DFT results

CaCr2O4 (I41/amd) was studied in LDA, where its calculated widest gap near the Fermi level equals 0.624 eV and its calculated gap between filled and empty levels equals 0.624 eV.
The (110) surface of Si2CGe (I-42d) (5.3 Å film) was studied in PBEsol, where its surface energy equals 1.48 J/m².
The (0 1 0) surface plane of MgZnO$_2$ (magnesium zinc oxide) (Pmc2$_1$) (5.7 Å film) was studied in rigid-ion Morse (force field), where its surface energy equals 1.22 J/m².
Within PBE, the (1 1 1) surface plane of PdMg$_3$ intermetallic (Pm-3m) (7.2 Å film) (remark: doubtful: it includes the strain energy of another functional's geometry) is found to have a surface energy of 0.80 J/m².
Sc$_2$GaAlN$_4$ (scandium gallium aluminum nitride) (Cm) was studied in PBE, where its hole mass (harmonic mean over directions) equals 0.428 m_e, its shear modulus (Hill average) equals 123.5 GPa, its Young's modulus (Hill average) equals 306.8 GPa, its highest zone-centre vibration of the computed cell equals 669.6 cm⁻¹, its energy of mixing from Sc3AlN4 and Ga3AlN4 in the C2/m structure equals 22.35 meV/atom and its Poisson's ratio (Hill average) equals 0.242.
In experiments on SiO2 (P6222), the volume is 13.23 Å³/atom (diffraction). Within SevenNet-0 (machine-learned potential), SiO$_2$ (P6$_2$22) is found to have a volume of 14.0 Å³ per atom.
The (0 0 1) surface plane of TiN (titanium nitride) (12.6 Å film) was studied in PBE, where its density of states within about 0.2 eV of the Fermi level equals 0.352 states/eV per atom.
Within PBE, HfTiMo$_2$C$_4$ (hafnium titanium molybdenum carbide) (C2/m) is found to have a density of states within about 0.2 eV of the Fermi level of 0.338 states/eV per atom, a shear modulus (Hill average) of 187.6 GPa, a Young's modulus (Hill average) of 460.5 GPa, a Poisson's ratio (Hill average) of 0.228, a longitudinal speed of sound in a polycrystal of 7.713 km/s and a transverse speed of sound in a polycrystal of 4.581 km/s.
When NaCl (Fm-3m) is measured, the surface energy is 0.3 J/m² (experimental). Within PBE+rVV10L, the (1 1 0) surface plane of NaCl (sodium chloride) (10.1 Å film) (remark: doubtful: it includes the strain energy of another functional's geometry) is found to have a surface energy of 0.41 J/m².
Within LDA, the (10-10) surface of PdSe (P63/mmc) (6.6 Å film) is found to have a work function of 5.47 eV.
A freestanding sheet of CdI2-type MgCl$_2$ (1 layer) was studied in r²SCAN (remark: doubtful: it includes the strain energy of another functional's geometry), where its formation energy equals -2.14 eV per atom.
Within PBEsol, the (0 0 1) surface plane of scheelite-type CaSeO$_4$ (8.7 Å film) is found to have an electron affinity of 4.05 eV.
Within PBE, NaLiCu$_2$O$_4$ (sodium lithium copper oxide) (P-1) is found to have a transverse speed of sound in a polycrystal of 2.872 km/s and an elastic Debye temperature of 427.9 K.
In experiments on AlAs (F-43m), the electron affinity is 3.5 eV (approximate value). The (10-10) surface plane of wurtzite AlAs (P6$_3$mc) (3.5 Å film) was studied in HSE06, where its electron affinity equals 2.83 eV.
Within r²SCAN+D3(BJ), a sheet of Sn4Se5S3 (Cm) (3 layers) (remark: doubtful) is found to have a hole mass (harmonic mean over directions) of 0.426 m_e.
Within PBE, the (10-10) surface plane of In$_2$AlP$_3$ (indium aluminum phosphide) (P-3m1) (6.6 Å film) is found to have a mean distance to the nearest neighbour of 2.555 Å, a distance between the film's outermost nuclei of 6.902 Å and a shortest distance between two atoms of 2.412 Å.
TiSi2O6 (C222) was studied in PBEsol, where its calculated widest gap near the Fermi level equals 4.241 eV and its calculated gap between filled and empty levels equals 4.241 eV.
Within PBEsol, the (10-10) surface of Nb2CN (P-3m1) (7.8 Å film) is found to have a density of states within about 0.2 eV of the Fermi level of 0.482 states/eV per atom.
The (010) surface of GeSiO4 (P21/c) (8.6 Å film) was studied in HSE06@PBE, where its calculated band gap equals 4.84 eV.
Within HSE06, the (1 0 1) surface plane of MgTaNbO$_6$ (magnesium tantalum niobium oxide) (P-42$_1$m) (8.4 Å film) is found to have a calculated smallest direct gap of 4.278 eV.
A sheet of SnCuO2 (P4mm) (2 layers) was studied in rVV10 (remark: doubtful), where its mean spacing of the layers equals 4.416 Å.
A neutral Ta-site vacancy (V$_{Ta}$) (site 2 of 2) in KLiTa$_2$O$_6$ (potassium lithium tantalum oxide) (C2) (30-atom cell) was studied in PBEsol, where its mean outward shift of the defect site's first shell of neighbours equals 0.038 Å and its largest shift of a host atom equals 0.687 Å.
The (001) surface of Ti2NbN3 (I4/mmm) (12.8 Å film) was studied in PBEsol, where its surface energy equals 1.62 J/m².
Within rev-vdW-DF2, 2H-WTe2 (P63/mmc) is found to have a volume of 25.6 Å³ per atom.